DFT results

| Formula | Space group | System | Functional | Remark | Result | experiment |
|---|---|---|---|---|---|---|
| HfTiMoPt | I4/mmm | - | DFT-PBEsol | - | polycrystalline longitudinal sound velocity 4.589 km s⁻¹; polycrystalline transverse sound velocity 2.179 km s⁻¹; Debye temperature derived from elastic moduli 286.8 K | - |
| HgMgSe2 | Pmc21 | - | B3PW91 | - | theoretical band gap 1.90 eV | - |
| BeHg2Zn2Se5 | I-4m2 | - | DFT-HSE06 | - | theoretical lowest direct band-gap energy E_dir 1.397 eV | - |
| SrLuAuS3 | Cmcm | - | vdW-DF | - | directional harmonic mean hole mass ⟨1/mh*⟩⁻¹ 0.621 m_0 | - |
| BaCuNiGa | R3m | - | GAM | - | V/N 23.9 Å³ per atom | - |
| wurtz-stannite Ag2CdSiS4 | - | -0.8% isotropic strain within the (010) plane | PET-OMAD-S+D3(BJ) (machine-learned potential) | without LO-TO splitting | highest optical phonon frequency at Γ 532 cm-1 | - |
| Ca2AuAs | Fm-3m | - | WC | without LO-TO splitting | highest optical phonon frequency at Γ 196 cm-1 | - |
| K2SrSnTe4 | I-42m | -0.75% uniaxial strain along [100] | DFT-r2SCAN | - | c-axis length 8.085 angstrom; mass density 4.463 g/cm3; mean nearest-neighbour (NN) spacing 3.034 angstrom; minimum first-shell distance around K 3.519 angstrom; longest K–neighbour distance in the first coordination sphere 4.295 angstrom; average strain perpendicular to the loading direction 0.113 % | - |
| CaFeCoP2 | I-4m2 | - | rMS-RPBEl | doubtful: it relaxed to a cell whose proportions differ from the given one's by over 8% | density of states within about 0.2 eV of the Fermi energy 0.397 states/eV per atom | - |
| Pt3PdSi2 | Cm | - | PET-OMat-S (machine-learned potential) | doubtful | V/N 15.7 Å³ per atom | - |
| MgCaO2 | R-3m | -1.6% isotropic strain within the (0001) plane | rigid-ion Morse (force field) | - | strain energy 4.568 meV atom⁻¹; average in-plane stress (tensile positive) -4.041 GPa | - |
| LuAuO2 | P63/mmc | - | SevenNet-l3i5 (machine-learned potential) | - | lowest zone-center optical phonon frequency (negative if imaginary) 23.89 cm-1 | - |
| YRu2Ge2 | I4/mmm | - | DFT-r2SCAN | - | V/N 17.6 Å³ per atom | volume 17.56 Å³/atom (diffraction) |
| fct CoPt | - | - | DFT (LDA) | - | net magnetization 1.10 Bohr magnetons per atom | net moment 1.2 μB/atom |
| SrGeAs2O8 | C2/m | - | r²SCAN+D3(BJ)-ATM | - | me* 0.45 m_0 | - |
| LaAgMgIn4 | P4/mmm | - | DFT-PBEsol | - | density of states within about 0.2 eV of the Fermi energy 0.438 states/eV per atom | - |